{"compound": "In4Sr3O9", "space_group": "R32", "method": "AM05", "remark": "doubtful: it includes the strain energy of another functional's geometry", "energy of formation [eV per atom]": -1.98}
{"compound": "CdSrBaSb2", "space_group": "Cm", "method": "PBEsol+D3(BJ)", "energy of formation [eV per atom]": -0.87}
{"compound": "Pb5S4Te", "space_group": "R-3m", "method": "r2SCAN+rVV10", "energy of formation [eV per atom]": -0.67}
{"compound": "FeMn2CrTa2", "space_group": "C2/m", "method": "PET-OMat-S (machine-learned potential)", "energy of formation [eV per atom]": -0.21}
{"compound": "Ni2YLa2", "space_group": "Cmmm", "method": "BEEF-vdW", "energy of formation [eV per atom]": -0.29}
{"compound": "Sc2Co", "space_group": "I4/mcm", "experiment": "formation enthalpy = -80.09 kJ/mol (powder, direct synthesis calorimetry)", "method": "r2SCAN", "energy of formation [eV per atom]": -0.16}
{"compound": "Ga7P2As3Sb2", "space_group": "R3m", "method": "r2SCAN", "energy of formation [eV per atom]": -0.36}
{"compound": "Rb2SeCl4IBr", "space_group": "I4mm", "method": "PET-MAD-S 1.6 (machine-learned potential)", "energy of formation [eV per atom]": -1.23}
{"compound": "MgCdHg3Se5", "space_group": "R3m", "method": "r2SCAN", "energy of formation [eV per atom]": -0.59}
{"compound": "K3SH", "space_group": "Pm-3m", "method": "PBEsol", "energy of formation [eV per atom]": -0.66}
{"compound": "Ti4As5", "space_group": "I4/m", "method": "PET-OMat-S (machine-learned potential)", "energy of formation [eV per atom]": -0.75}
{"compound": "Sc3In2Al", "space_group": "P4/mmm", "method": "HSE06", "energy of formation [eV per atom]": -0.50}